Calculated properties

zinc blende ZnTe by DFT-PBE → cell volume per atom 29.5 Å^3/atom [experimental value: volume 28.22 Å³/atom (diffraction)]
monoclinic Cs4SnO4 (space group No. 15) by MACE-MPA-0 (machine-learned potential) → B0 27 GPa
rhombohedral RuFe3Si4 (space group No. 146), +1% biaxial strain parallel to (0001), zero out-of-plane strain by PET-OMat-S (machine-learned potential) (remark: without LO-TO splitting) → maximum zone-center phonon frequency (no LO-TO splitting) 450 1/cm
Pb2ZrNbO6 (space group P4/mmm) by DFT-PBEsol → D(E) averaged from about 0.2 eV below to about 0.2 eV above EF 0.330 states/eV per atom
rhombohedral Ru4GeSi3 (space group No. 146), +3% biaxial strain parallel to (0001), zero out-of-plane strain by DFT (r2SCAN) → average distance from each atom to its closest neighbor 2.417 Å, minimum distance from Si to its nearest neighbors 2.416 Å, longest Si–X distance (X = first-shell neighbor) 3.050 Å
wurtzite InAs by WC → B0 55 GPa [experimental value: InAs (F-43m): bulk modulus 58 GPa]
monoclinic CSi2O6 (space group No. 5) by DFT (r2SCAN) → ΔHf -2.33 eV/atom
brunogeierite (GeFe2O4), +1.2% (110) biaxial strain by DFT-PBEsol → magnetic moment per atom 1.14 Bohr magnetons per atom
tetragonal Al2AsBi (space group No. 115), cell parameters taken from Al2AsSb by DFT-PBE → B0 62 GPa
rhombohedral CaLu2ZrCu4 (space group No. 166), +0.75% axial strain in the [0001] direction by DFT-PBE → D(E) averaged from about 0.2 eV below to about 0.2 eV above EF 0.762 states/eV per atom, strain energy 0.145 meV atom⁻¹, σ_uniaxial (tensile > 0) 0.514 GPa
orthorhombic BaPbZr2O6 (space group No. 38), at 3 GPa by HSE06@PBE → calculated direct gap Eg,dir 5.280 eV
trigonal Sn3SiGe5C9 (space group No. 157), +2% biaxial strain parallel to (0001), zero out-of-plane strain by GLLB-SC → calculated direct gap Eg,dir 2.485 eV